Q: What does DFT-LDA give for pyrophanite (TiMnO3) (remark: not the ground state)?
A: The largest spin moment on one atom is 3.852 μB.
Experiment gives TiMnO3 (R-3) an ordered moment of 4.6 μB (for Mn, neutron diffraction).

Q: What does PBE+U give for CsAgMnF6 in Imma?
A: The largest spin moment on one atom is 3.600 μB.

Q: What does r²SCAN give for LiCr7O12 in Im-3?
A: The largest spin moment on one atom is 2.990 μB.

Task: estimate the r²SCAN result for BaCo2O3 in Cmmm.
Answer: largest spin moment on one atom 2.500 μB

Task: estimate the HSE result for RbFeH4 in P4/mmm (remark: not the ground state).
Answer: largest spin moment on one atom 1.322 μB

Q: What does SCAN give for Cr2OSI2 in Pmm2?
A: The largest spin moment on one atom is 3.028 μB.

Task: estimate the PBE+U result for Li2Co3NbO8 in P63mc.
Answer: largest spin moment on one atom 0.000 μB

Q: What does GGA-PBE give for β-MnO2 (remark: not the ground state)?
A: The largest spin moment on one atom is 2.710 μB.
As measured, MnO2 (P42/mnm) has an ordered moment of 2.34 μB (for Mn).

Q: What does GGA-PBEsol give for alpha-VSO5 in P4/n (ferromagnetically ordered)?
A: The largest spin moment on one atom is 0.991 μB.

Task: estimate the HSE result for MnCl2 in C2/m (biaxially strained by -2% in the (001) plane).
Answer: largest spin moment on one atom 4.462 μB

Task: estimate the GGA-PBEsol result for CuSeO4 in Cmcm (+0.75% uniaxial strain along [100]).
Answer: largest spin moment on one atom 0.632 μB, energy relative to the unstrained cell 0.230 meV/atom and uniaxial stress, positive in tension 0.946 GPa
When unstrained CuSeO4 (Pnma) is measured, the ordered moment is 0.9 μB (for Cu, 7.2 K).

Task: estimate the PBE+U result for NiHfNb2O8 in P2.
Answer: largest spin moment on one atom 1.800 μB

Q: What does PBE+U give for Ca3Gd4Pt4Sn13 in P4/m?
A: The largest spin moment on one atom is 6.940 μB.

Task: estimate the GGA-PBEsol result for CaMn2SbBi in P3m1 (-1.6% uniaxial strain along [11-20]).
Answer: largest spin moment on one atom 3.734 μB

Q: What does GGA-PBE give for FeNiAl5 in Amm2?
A: The largest spin moment on one atom is 0.000 μB.

Task: estimate the PBEsol+U result for AuCrS2 in R-3m.
Answer: largest spin moment on one atom 2.762 μB